BaRuGa3 in I4mm by optB88-vdW → mean density of states in a window of roughly ±0.2 eV centred on E$_F$ 0.621 states/eV per atom
SnZnSe2 in R3m by PET-OMat-S+D3(BJ) (machine-learned potential) → elastic stiffness c44 9.51 GPa, ν (Hill average) 0.267
B19 TiPt in Pmma by r2SCAN → cell parameter a 4.602 angstrom, cell length b 2.761 angstrom, lattice constant c 4.853 angstrom, theoretical density 13.09 g/cm^3, nearest-neighbor distance averaged over all atoms 2.739 angstrom, shortest Ti–neighbor distance in the first coordination shell 2.739 angstrom [experiment: a = 4.592, b = 2.761, c = 4.838 Å (powder, on the paper's own axes)]
triclinic As$_{10}$P$_2$Ru$_3$ in P-1, no. 2 by r2SCAN → V/N 18 Å^3/atom
trigonal GeSSe in P-3m1, no. 164 by r2SCAN+rVV10 → V/N 21 Å^3/atom
triclinic Br$_2$Li in P-1, no. 2 by AM05 → theoretical bandgap energy 1.9 eV
rhombohedral Cs$_4$P$_2$Zn in R-3m, no. 166, +1.6% biaxial strain in the (0001) plane by r2SCAN → E(ε) − E(0) 2.131 meV per atom, mean in-plane stress σ$_∥$ (positive = tensile) 0.480 GPa
In2AlGaS4 in Cm, +0.5% biaxial strain in the (010) plane by DD-r2SCANH → theoretical bandgap energy 1.9 eV
tetragonal Ba$_4$BiOP in I4mm, no. 107, +2.25% shear strain between [100] and [001] by HSE06 → theoretical bandgap energy 1.1 eV
CuAl in Pm-3m, +2.4% biaxial strain in the (001) plane, other dimensions held by LDA (remark: doubtful) → E(ε) − E(0) 9.807 meV per atom
SiC in P42/mnm, -3% uniaxial strain along [100] by GW (G0W0@r2SCAN) → theoretical bandgap energy 3.1 eV [experiment: unstrained SiC (4H, P63mc): band gap = 3.25 eV (300 K)]
AgAuGe2Se2S4 in Cm by BEEF-vdW → mean density of states in a window of roughly ±0.4 eV centred on E$_F$ 0.424 states/eV per atom
monoclinic CaCl$_4$Sn in C2/m, no. 12 by LDA → V/N 26 Å^3/atom
Ti2VSi2 in P4/mbm, +1% uniaxial strain along [110] by HSE06 → mean density of states in a window of roughly ±0.2 eV centred on E$_F$ 0.361 states/eV per atom, E(ε) − E(0) 1.306 meV per atom, uniaxial stress σ (positive in tension) 2.897 GPa
Zn2GeSiSbP3 in P1, on the lattice of Zn2SnSiSbP3 by LDA → theoretical minimum vertical band gap 0.689 eV
trigonal Cd$_5$HgS$_8$Zn$_2$ in P3m1, no. 156 by PBEsol (remark: doubtful) → mean high-frequency relative permittivity 6.800, κ$_l$,avg (300 K) 2.988 W m-1 K-1, lattice thermal conductivity κ$_⊥$ (normal to c) at 300 K 3.524 W m-1 K-1, κ$_{ph}$ ∥ c at 300 K 1.916 W m-1 K-1, orientation-averaged phonon thermal conductivity at 300 K for isotopically pure material 3.057 W m-1 K-1, orientationally averaged refractive index in the long-wavelength limit 2.608
trigonal Ag$_2$CaSeTe in P3m1, no. 156 by PET-OMAD-S (machine-learned potential) → V/N 24 Å^3/atom
CaCu2SiS4 in I-42m by PBEsol+U+D4 → V/N 19 Å^3/atom
tetragonal B$_2$La$_2$N$_2$NiPt in P-4m2, no. 115 by SevenNet-0 (machine-learned potential) → Hill-averaged shear modulus G$_H$ 42.93 GPa, E$_{Hill}$ 118.5 GPa, elastic stiffness c11 203.2 GPa, elastic stiffness c12 141.3 GPa, elastic stiffness c13 134.4 GPa, elastic stiffness c33 257.6 GPa
beta-dimagnesium silicide, +4.5% shear strain between [001] and [110] by LAK → E(ε) − E(0) 7.309 meV per atom, σ$_{shear}$ 2.475 GPa
La2InGaO6 in R-3 by LDA → enthalpy of formation -2.9 eV/atom
rhombohedral Co$_3$GaSc$_2$ in R-3m, no. 166, at 2.5 GPa by PBEsol (remark: without LO-TO splitting) → highest phonon wavenumber at q = 0 (without LO–TO splitting) 362 cm⁻¹
tetragonal AsIn$_3$N$_2$ in I-4m2, no. 119 by PBEsol (remark: doubtful) → phonon-induced electrical resistivity parallel to the basal plane at 300 K 113.9 μΩ cm, c-axis electron-phonon resistivity at 300 K 201.0 μΩ cm, electron-phonon mass enhancement parameter λ 0.352, average distance an electron travels between collisions at 300 K 7.938 nm
cubic MgNV$_3$ in Pm-3m, no. 221 by r2SCAN → V/N 13 Å^3/atom